Simulation summary

Formula & Symmetry & Method & Remark & Mean atomic volume [Å³ per atom] & expt. \\
\hline
wurtzite mercury sulfide & - & DFT-PBEsol & - & 25.5 & HgS (F-43m): volume 25.05 Å³/atom (diffraction) \\
LaCo2Pt3 & Cmmm & HSE12s & - & 18.2 & - \\
ordered MgS0.75Te0.125Se0.125 & No. 121 & DFT-HSE06 & - & 24.2 & - \\
ordered Sr0.5Ca0.5Ag2Al2 & No. 74 & PET-MAD-S 1.6 (machine-learned potential) & - & 21.4 & - \\
V2IrTe6 & No. 12 & DFT-PBEsol & - & 23.5 & - \\
Bi2OSF2 & No. 26 & SevenNet-0+D3(BJ) (machine-learned potential) & - & 16.9 & - \\
Mg6Pd5Sn & No. 71 & r2SCAN+D3(BJ)-ATM & - & 16.5 & - \\
magnesium bismuthide & No. 167 & DFT-r2SCAN & - & 28.8 & - \\
TiPtSi2 & Pmn21 & DFT-PBEsol & - & 14.2 & - \\
Sc4P3N & Pm-3m & DFT-PBEsol & - & 16.5 & - \\
Hf4PtCu & No. 10 & DFT-r2SCAN & - & 18.9 & - \\
RhCo4Ga5 & No. 123 & DFT-r2SCAN & doubtful & 12.0 & - \\
silver metaborate & No. 15 & DFT-PBEsol & - & 12.1 & - \\
Nb2Au & No. 129 & DFT-r2SCAN & - & 17.8 & - \\
VPd3 & No. 221 & DFT-r2SCAN & - & 14.6 & VPd3 (I4/mmm): volume 14.34 Å³/atom (diffraction) \\
zirconium germanate & No. 14 & MACE-MPA-0 (machine-learned potential) & - & 11.4 & ZrGeO4 (I41/a): volume 10.41 Å³/atom (diffraction) \\
strontium orthogermanate & No. 70 & rigid-ion Morse (force field) & - & 16.6 & - \\
Au6Cu5 & No. 71 & DFT-r2SCAN & - & 15.3 & - \\
Pt4GaSn & No. 123 & DFT-r2SCAN & - & 17.9 & - \\
ZrSnSe4 & No. 2 & vdW-DF-C09 & - & 25.5 & - \\
AgCu2I2Br2 & Cmm2 & DFT-PBEsol & - & 28.7 & - \\
ZrSnO4 & No. 88 & DFT-r2SCAN & - & 11.5 & - \\
Ca2PtAu & No. 123 & DFT-r2SCAN & - & 22.2 & - \\
cobalt monosilicide & No. 12 & DFT (LDA) & - & 11.3 & - \\
BaAl3GaO7 & No. 173 & MACE-MPA-0 (machine-learned potential) & - & 12.3 & - \\
Pd3Pt3Pb14 & R3m & DFT-PBEsol & - & 24.6 & - \\
TaTiCoRu5 & No. 6 & SevenNet-0 (machine-learned potential) & - & 14.3 & - \\
BaMgGa4 & P6/mmm & DFT-PBEsol & - & 22.6 & - \\
Tl4SSe & P-1 & DFT-HSE06 & doubtful: it relaxed to a cell whose proportions differ from the given one's by over 8% & 34.2 & - \\
InGeGaTe3 & No. 42 & DFT-r2SCAN & - & 28.2 & - \\
Zr4TaS10 & C2/m & rVV10 & - & 22.4 & - \\
Ca2Mn3O8 & No. 12 & DFT-r2SCAN & not the ground state & 11.5 & volume 11.53 Å³/atom (diffraction) \\